Computed values

| Compound | Symmetry | experimental value | Functional | Remark | Result |
|---|---|---|---|---|---|
| Y8C3 | R-3m | - | r²SCAN+D4 | the magnetic order is undecided | largest local moment 0.08 μB; magnetisation μ_0M 0.09 T; absolute spin polarisation at the Fermi level 16 % |
| Ti3VReNiO | I41md | - | r²SCAN | the magnetic order is undecided | largest local moment 0.40 μB; magnetisation μ_0M 0.11 T; absolute spin polarisation at the Fermi level 11 %; ferromagnetic stabilization energy relative to the lowest competing magnetic order 1 meV per magnetic atom |
| CuMnS2 | Cm | - | r²SCAN | - | largest local moment 3.66 μB; magnetisation μ_0M 0.00 T; absolute spin polarisation at the Fermi level 0.00 %; ferromagnetic stabilization energy relative to the lowest competing magnetic order -25 meV per magnetic atom |
| V3Pt4 | Amm2 | - | r²SCAN | the magnetic order is undecided | largest local moment 1.30 μB; magnetisation μ_0M 0.14 T; absolute spin polarisation at the Fermi level 20 % |
| CsBa4Ge5 | Cmcm | - | r²SCAN+rVV10 | the magnetic order is undecided | largest local moment 0.06 μB; magnetisation μ_0M 0.01 T; absolute spin polarisation at the Fermi level 4 % |
| NaGe28MoTe6Se24 | P1 | - | r²SCAN | the magnetic order is undecided | largest local moment 2.09 μB; magnetisation μ_0M 0.02 T; ferromagnetic stabilization energy relative to the lowest competing magnetic order 0.0 meV per magnetic atom |
| cobalt chromate | P622 | - | r²SCAN+U+rVV10 | - | largest local moment 2.46 μB; magnetisation μ_0M 0.00 T; ferromagnetic stabilization energy relative to the lowest competing magnetic order -14 meV per magnetic atom |
| RbSc8Cl8 | R-3m | - | r²SCAN+rVV10 | the magnetic order is undecided | largest local moment 0.30 μB; magnetisation μ_0M 0.13 T; absolute spin polarisation at the Fermi level 30 %; ferromagnetic stabilization energy relative to the lowest competing magnetic order 0.0 meV per magnetic atom |
| Mn5CuSb3 | P4/nmm | - | r²SCAN | the magnetic order is undecided | largest local moment 4.18 μB; magnetisation μ_0M 0.00 T; absolute spin polarisation at the Fermi level 0.00 %; ferromagnetic stabilization energy relative to the lowest competing magnetic order -58 meV per magnetic atom |
| Y9Mg17 | Cmmm | - | r²SCAN | the magnetic order is undecided | largest local moment 0.28 μB; magnetisation μ_0M 0.03 T; absolute spin polarisation at the Fermi level 6 %; ferromagnetic stabilization energy relative to the lowest competing magnetic order -1 meV per magnetic atom |
| KLaCuWO6 | P21/m | - | HSE06 | - | largest local moment 0.76 μB; magnetisation μ_0M 0.00 T; ferromagnetic stabilization energy relative to the lowest competing magnetic order -5 meV per magnetic atom |
| Mg14MnIn | P-6m2 | - | r²SCAN | - | largest local moment 4.29 μB; magnetisation μ_0M 0.13 T; absolute spin polarisation at the Fermi level 19 %; ferromagnetic stabilization energy relative to the lowest competing magnetic order 25 meV per magnetic atom |
| Zr6SiBr8Cl4 | P-1 | - | r²SCAN | - | largest local moment 0.11 μB; magnetisation μ_0M 0.00 T; ferromagnetic stabilization energy relative to the lowest competing magnetic order 3 meV per magnetic atom |
| Al2Cr2Se5 | P63/mmc | - | r²SCAN+rVV10 | the magnetic order is undecided | largest local moment 3.59 μB; magnetisation μ_0M 0.46 T; absolute spin polarisation at the Fermi level 100 %; ferromagnetic stabilization energy relative to the lowest competing magnetic order 0.0 meV per magnetic atom |
| Sr2V2AsO3 | P2/c | - | r²SCAN | the magnetic order is undecided | largest local moment 1.39 μB; magnetisation μ_0M 0.00 T; absolute spin polarisation at the Fermi level 0.00 %; ferromagnetic stabilization energy relative to the lowest competing magnetic order -70 meV per magnetic atom |
| MgCrVO4 | Imma | - | r²SCAN | - | largest local moment 2.40 μB; magnetisation μ_0M 0.16 T; ferromagnetic stabilization energy relative to the lowest competing magnetic order -51 meV per magnetic atom |
| copper metavanadate | Cmmm | CuV2O6 (triclinic, P-1): ordered moment 0.7 μB (for Cu, 0 K, powder neutron diffraction with NMR extrapolation) | HSE06 | the magnetic order is undecided | largest local moment 0.75 μB; magnetisation μ_0M 0.00 T; ferromagnetic stabilization energy relative to the lowest competing magnetic order 0.0 meV per magnetic atom |
| Ba4Nb6O13 | I4mm | - | r²SCAN | - | largest local moment 0.22 μB; magnetisation μ_0M 0.03 T; absolute spin polarisation at the Fermi level 16 %; ferromagnetic stabilization energy relative to the lowest competing magnetic order 6 meV per magnetic atom |
| Ni5GeSb | Cmcm | - | r²SCAN | the magnetic order is undecided | largest local moment 0.40 μB; magnetisation μ_0M 0.08 T; absolute spin polarisation at the Fermi level 53 %; ferromagnetic stabilization energy relative to the lowest competing magnetic order 0.0 meV per magnetic atom |
| NaGdRu3Si2As | P4/nmm | - | r²SCAN | the magnetic order is undecided | largest local moment 7.08 μB; magnetisation μ_0M 0.60 T; absolute spin polarisation at the Fermi level 10 %; ferromagnetic stabilization energy relative to the lowest competing magnetic order 0.0 meV per magnetic atom |
| La5NiBi2 | Pnma | - | r²SCAN | the magnetic order is undecided | largest local moment 0.22 μB; magnetisation μ_0M 0.04 T; absolute spin polarisation at the Fermi level 22 % |
| Mn2SnO6 | P-31m | - | r²SCAN | - | largest local moment 2.43 μB; magnetisation μ_0M 0.00 T; ferromagnetic stabilization energy relative to the lowest competing magnetic order -5 meV per magnetic atom |
| epsilon-FeSi | P213 | FeSi (phase not stated): saturation moment per atom 0.1 μB (5 K, disordered alloy, per Fe atom, magnetisation measurements) | r²SCAN | the magnetic order is undecided | largest local moment 1.50 μB; magnetisation μ_0M 0.00 T; absolute spin polarisation at the Fermi level 0.00 %; ferromagnetic stabilization energy relative to the lowest competing magnetic order -2 meV per magnetic atom |
| Y6Ti21C26 | Fm-3m | - | r²SCAN | the magnetic order is undecided | largest local moment 0.02 μB; magnetisation μ_0M 0.02 T; absolute spin polarisation at the Fermi level 9 % |